Calculated properties

## AgZn2InTe4 in I-4
hybrid DFT (HSE06) results
calculated minimum vertical gap between the valence and conduction bands: 1.34 eV

## CaHfGeO5 in C2/c
hybrid DFT (HSE06) results
calculated minimum vertical gap between the valence and conduction bands: 5.62 eV
calculated band gap including spin-orbit coupling: 5.61 eV

## antifluorite disodium selenide
hybrid DFT (HSE06) results
calculated minimum vertical gap between the valence and conduction bands: 3.05 eV

## TbWB4 in Pbam
hybrid DFT (HSE06) results
remark: 4f levels left out
calculated minimum vertical gap between the valence and conduction bands: 0.53 eV
calculated band gap including spin-orbit coupling: 0.37 eV

## strontium monoaluminate in C2
hybrid DFT (HSE06) results
calculated minimum vertical gap between the valence and conduction bands: 6.05 eV
experiment: SrAl2O4 (P21): band gap = 6.5 eV

## Co2Te3O8 in C2/c
hybrid DFT (HSE06) results
calculated minimum vertical gap between the valence and conduction bands: 4.26 eV
density ρ: 5.41 g/cm³
formation energy with respect to competing phases: -34 meV atom⁻¹

## Mg2SeS in R-3m
hybrid DFT (HSE06) results
calculated minimum vertical gap between the valence and conduction bands: 3.71 eV
calculated band gap including spin-orbit coupling: 2.75 eV

## K2Al2As2O7 in P-3m1
hybrid DFT (HSE06) results
calculated minimum vertical gap between the valence and conduction bands: 5.73 eV

## ScWN3 in R3c
hybrid DFT (HSE06) results
calculated minimum vertical gap between the valence and conduction bands: 2.51 eV
calculated band gap including spin-orbit coupling: 2.34 eV

## Li2TeS3 in P21/c
hybrid DFT (HSE06) results
calculated minimum vertical gap between the valence and conduction bands: 1.65 eV
experiment: band gap = 1.95 eV (powder, diffuse reflectance)

## magnesium pyrovanadate in C2/m
DFT (r2SCAN) results
calculated minimum vertical gap between the valence and conduction bands: 3.03 eV

## Sr2CaO3 in Fddd
hybrid DFT (HSE06) results
calculated minimum vertical gap between the valence and conduction bands: 4.89 eV

## Na2Pb3S4 in C2/c
hybrid DFT (HSE06) results
calculated minimum vertical gap between the valence and conduction bands: 2.11 eV
calculated band gap including spin-orbit coupling: 1.65 eV

## Mg2Ga2Ti2O9 in P-3c1, non-spin-polarized
r2SCAN+U+rVV10 results
calculated minimum vertical gap between the valence and conduction bands: 3.54 eV

## CdAlSbTe in R3m
hybrid DFT (HSE06) results
calculated minimum vertical gap between the valence and conduction bands: 1.70 eV
calculated band gap including spin-orbit coupling: 1.44 eV

## potassium hexafluorophosphate in Fm-3m
hybrid DFT (HSE06) results
calculated minimum vertical gap between the valence and conduction bands: 9.52 eV

## Na2PdH4 in I4/mmm
r2SCANh results
calculated minimum vertical gap between the valence and conduction bands: 3.37 eV
density ρ: 2.87 g/cm³
formation energy with respect to competing phases: -33 meV atom⁻¹

## CdAl4As4S in R3m
hybrid DFT (HSE06) results
calculated minimum vertical gap between the valence and conduction bands: 2.42 eV

## CaHoV2O6 in Pc
hybrid DFT (HSE06) results
remark: 4f levels left out
calculated minimum vertical gap between the valence and conduction bands: 2.02 eV

## Cu2InGaTe4 in I-4
hybrid DFT (HSE06) results
calculated minimum vertical gap between the valence and conduction bands: 1.16 eV
experiment: Cu2InGaTe4 (alloy, I-42d): band gap = 1.27 eV (film, optical absorption)

## Li2Sc(HPO4)(PO4) in P21
hybrid DFT (HSE06) results
calculated minimum vertical gap between the valence and conduction bands: 7.01 eV

## Ba2ZnAs2 in Ibam
hybrid DFT (HSE06) results
calculated minimum vertical gap between the valence and conduction bands: 1.33 eV
calculated band gap including spin-orbit coupling: 1.11 eV

## anti-bixbyite tricalcium dinitride
hybrid DFT (HSE06) results
calculated minimum vertical gap between the valence and conduction bands: 2.09 eV
experiment: band gap = 1.55 eV (α, anti-bixbyite)

## Ca5Si2N6 in C2/c
hybrid DFT (HSE06) results
calculated minimum vertical gap between the valence and conduction bands: 3.54 eV

## TlBi2F7 in P21/c
DFT (r2SCAN) results
calculated minimum vertical gap between the valence and conduction bands: 4.87 eV

## tetragonal perovskite PbVO3
hybrid DFT (HSE06) results
calculated minimum vertical gap between the valence and conduction bands: 3.32 eV

## Ba(BF4)F in Pmn21
hybrid DFT (HSE06) results
calculated minimum vertical gap between the valence and conduction bands: 10.05 eV
calculated band gap including spin-orbit coupling: 9.99 eV

## LiGa2V3O8 in R-3m
hybrid DFT (HSE06) results
calculated minimum vertical gap between the valence and conduction bands: 2.90 eV
density ρ: 5.02 g/cm³
formation energy with respect to competing phases: -21 meV atom⁻¹

## NaCl-type barium polonide
hybrid DFT (HSE06) results
calculated minimum vertical gap between the valence and conduction bands: 2.59 eV

## RbZnScTe3 in Cmcm
hybrid DFT (HSE06) results
calculated minimum vertical gap between the valence and conduction bands: 1.73 eV

## SrH4P2O6 in P-1
HSE06+D3 results
calculated minimum vertical gap between the valence and conduction bands: 8.56 eV
density ρ: 2.83 g/cm³
formation energy with respect to competing phases: 11 meV atom⁻¹

## Sr2Cu(HSeO3)2(SeO3)2 in P-1
hybrid DFT (HSE06) results
calculated minimum vertical gap between the valence and conduction bands: 4.26 eV
calculated band gap including spin-orbit coupling: 4.18 eV